compound; symmetry; system; method; least direct gap by G0W0 from r2SCAN [eV]; excess of the least direct gap over the band gap by G0W0 from r2SCAN [eV]; lab value
LiSi6As3; Cc; start: r²SCAN; G₀W₀@r2SCAN; 1.33; 0.14; -
K2NiF4-type distrontium titanate; -; -; G₀W₀@r2SCAN; 4.26; 0.29; -
LiPN2; I-42d; -; G₀W₀@r2SCAN; 6.86; 0.92; -
Hg3ScOF7; P3m1; -; G₀W₀@r2SCAN; 3.68; 0.17; -
yttrium trichloride; C2/m; -; G₀W₀@r2SCAN; 7.90; 0.09; -
yttrium oxide bromide; P4/nmm; -; G₀W₀@r2SCAN; 6.78; 0.00; -
NaCaYSe3; Imm2; start: r²SCAN; G₀W₀@r2SCAN; 3.64; 0.34; -
wurtzite zinc telluride; -; -; G₀W₀@r2SCAN; 2.54; 0.00; ZnTe (P63mc): band gap = 2.3 eV (nanostructure, micro-photoluminescence of single nanowires at room temperature)
RbCd2As2H; I4mm; start: r²SCAN; G₀W₀@r2SCAN; 1.32; 0.12; -
LiMgH3; R3c; -; G₀W₀@r2SCAN; 6.95; 0.31; -
La2CdSe4; I-42d; -; G₀W₀@r2SCAN; 2.13; 0.00; -
KSb(PO4)2; R-3; start: r²SCAN; G₀W₀@r2SCAN; 6.95; 0.17; -
cubic caesium tin bromide; -; start: r²SCAN; G₀W₀@r2SCAN; 1.19; 0.00; -
AuScO2; R-3m; -; G₀W₀@r2SCAN; 3.38; 0.02; -
LiB13C2; Imma; -; G₀W₀@r2SCAN; 3.91; 0.24; -
K2HgTe2; Ibam; -; G₀W₀@r2SCAN; 2.58; 0.23; -